## ordered Al0.5Ga0.5P in P4/mmm, no. 123
PBE+D3 results
V/N: 16.5 A^3/atom

## S4 Ta1 W1 in P-6m2, no. 187, -2% biaxial strain in the (0001) plane
rev-vdW-DF2 results
D(E) averaged from about 0.2 eV below to about 0.2 eV above E_F: 0.389 states/eV per atom
strain energy: 13.75 meV atom⁻¹
⟨σ_∥⟩ (tension positive): -6.042 GPa

## Ge1 Mg1 O2 in P4mm, no. 99, at 1.5 GPa
rev-vdW-DF2 results
a: 3.814 Å
unit-cell edge length c: 11.22 Å
ρ: 3.934 g/cm^3
⟨d_NN⟩: 2.025 Å
minimum distance from O to its nearest neighbors: 1.932 Å
maximum distance from O to its first-shell neighbors: 2.155 Å

## B1 Ga1 Sb2 in P-4m2, no. 115
PET-OMAD-S (machine-learned potential) results
B_0: 69 GPa

## half-Heusler NiMnSb in F-43m, at 20 GPa
GGA-PBE results
D(E) averaged from about 0.2 eV below to about 0.2 eV above E_F: 0.312 states/eV per atom
average electron speed at the Fermi level: 6.904 10⁵ m/s
spin polarization near E_F: 39.62 %
maximum local spin moment: 3.383 Bohr magnetons
observed: NiMnSb (F-43m) at ambient pressure: ordered moment 3.79 μB (for Mn, 15 K, polarized neutron scattering)

## Mg2ScPO2 in I4/mmm, at 16 GPa
r2SCAN+rVV10 results
calculated E_g: 0.00 eV

## Ca1 F6 Sr2 in Immm, no. 71
GGA-PBE results
calculated E_g: 7.08 eV

## Al1 B3 N3 P1 in P3m1, no. 156
r2SCAN+D3(BJ) results
effective mass of electrons: 0.39 m_0